Computed values

## tetragonal potassium niobium oxide, under uniaxial strain of +2.4% in the [100] direction, other dimensions fixed
DFT-PBEsol results
remark: without LO-TO splitting
top zone-centre optical mode: 573 cm-1
measured: unstrained KNbO3 (orthorhombic perovskite, Amm2): highest zone-centre phonon = 600 cm⁻¹ (ceramic, 300 K, Raman)

## La2YScO6 (Amm2), at 15 GPa
DFT (LDA) results
remark: doubtful
directionally averaged hole effective mass (harmonic mean): 1.176 m0

## ordered In<sub>0.5</sub>Ga<sub>0.5</sub>As<sub>0.5</sub>Sb<sub>0.5</sub> (R3m), +0.75% strain applied along the [11-20] axis
DFT (LDA) results
energy difference ΔE with respect to the unstrained lattice: 0.331 meV atom⁻¹
uniaxial stress σ (positive in tension): 0.556 GPa

## Ba<sub>2</sub>LaNbO<sub>6</sub> (C2/m), under biaxial strain of -1.5% in the (010) plane
PET-OMat-S (machine-learned potential) results
V/N: 16.4 Å³ per atom
measured: unstrained Ba2LaNbO6 (C2/m): volume = 15.61 Å³/atom (300 K, diffraction)

## Mg<sub>2</sub>O<sub>3</sub>Zn (I4/mmm)
DFT-PBEsol results
static dielectric constant κ: 13.7

## AgGaOS (Pmm2), -3.6% biaxial strain in the (010) plane
DFT-PBEsol results
average DOS within approximately ±0.2 eV of the Fermi level: 0.133 states/eV per atom
energy difference ΔE with respect to the unstrained lattice: 22.76 meV atom⁻¹
direction-averaged in-plane stress σ<sub>ip</sub> (positive for tension): -5.855 GPa

## lead(II) selenide (PbSe), 2D slab
DFT-HSE06 results
valence band maximum below the vacuum level: 4.66 eV

## Fe2Co3Ni3 (P-4m2), -1.6% biaxial strain in the (001) plane
MACE-MPA-0 (machine-learned potential) results
energy difference ΔE with respect to the unstrained lattice: 3.812 meV atom⁻¹
direction-averaged in-plane stress σ<sub>ip</sub> (positive for tension): -3.614 GPa

## epsilon-tantalum mononitride (P-62m), under biaxial strain of +1.5% in the (10-10) plane
DFT-r2SCAN results
V/N: 11.6 Å³ per atom
measured: unstrained TaN (P-62m): volume = 11.34 Å³/atom (diffraction)

## ordered ReSe1.5Te0.5, two-dimensional crystal
DFT (LDA) results
remark: doubtful: it includes the strain energy of another functional's geometry
formation energy per atom: -0.10 eV per atom

## Al<sub>3</sub>N<sub>8</sub>Nb<sub>3</sub> (P-6)
DFT (LDA) results
formation energy per atom: -1.22 eV per atom

## Cu5NiSn2 (Pmm2)
DFT-PBE results
lattice parameter along the a axis: 4.338 Å
lattice constant b: 5.412 Å
unit-cell parameter c: 4.862 Å
ρ<sub>calc</sub>: 8.930 g/cm3
mean nearest-neighbor separation: 2.628 Å
d<sub>min</sub>(Sn–first shell): 2.673 Å